{"formula": "chalcopyrite CuBSe2", "sg": "No. 122", "case": "at 6 GPa", "xc": "DD-RSH-CAM", "calculated band gap [eV]": 2.44}
{"formula": "Sn3Nb2SSe9", "sg": "No. 156", "xc": "r²SCAN+rVV10", "calculated band gap [eV]": 0.00}
{"formula": "MoSeTe", "sg": "No. 8", "case": "-1% biaxial strain in the (100) plane", "xc": "HSE06@PBE", "remark": "doubtful: the step to a band edge, which was taken from another method's bands, may not hold here", "calculated band gap [eV]": 1.27}
{"formula": "Ag3PSe4", "sg": "Pmn21", "case": "+3% biaxial strain in the (001) plane", "xc": "HSE06", "remark": "doubtful: this method may have relaxed the cell to another structure than the given one", "calculated band gap [eV]": 1.34}
{"formula": "CdGeCl6", "sg": "No. 148", "xc": "HSE06", "calculated band gap [eV]": 2.93}
{"formula": "rock-salt americium phosphide", "xc": "LDA", "calculated band gap [eV]": 0.00}
{"formula": "ordered GeSe0.5Te0.5", "case": "isolated sheet", "xc": "GLLB-SC", "calculated band gap [eV]": 1.06}
{"formula": "SrAu3", "sg": "No. 166", "xc": "HSE06", "calculated band gap [eV]": 0.00}
{"formula": "InAsF6", "sg": "No. 148", "xc": "HSE06", "calculated band gap [eV]": 5.04}
{"formula": "ordered Ge1.5Si1.5N4", "sg": "No. 146", "case": "-1.5% uniaxial strain along [0001]", "xc": "HSE06", "calculated band gap [eV]": 4.80}
{"formula": "FeS (iron(II) sulfide)", "sg": "No. 194", "case": "on the lattice of VS", "xc": "LDA", "calculated band gap [eV]": 0.00, "experiment": "unstrained FeS (hexagonal troilite, P-62c): band gap 0.04 eV"}
{"formula": "Li2NiIn", "sg": "No. 216", "case": "on the lattice of Li2PtIn", "xc": "vdW-DF-cx", "calculated band gap [eV]": 0.00}
{"formula": "Mg2MnPN4", "sg": "No. 42", "xc": "HSE06", "calculated band gap [eV]": 1.35}
{"formula": "Pb3Si13", "sg": "No. 160", "case": "-1.5% uniaxial strain along [0001]", "xc": "r2SCAN", "calculated band gap [eV]": 0.00}
{"formula": "Ba2ZnF6", "sg": "No. 139", "xc": "AM05", "calculated band gap [eV]": 5.19}
{"formula": "S (sulfur)", "sg": "No. 14", "xc": "OFR2", "calculated band gap [eV]": 2.33, "experiment": "S (native sulfur, Fddd): band gap 2.6 eV (approximate)"}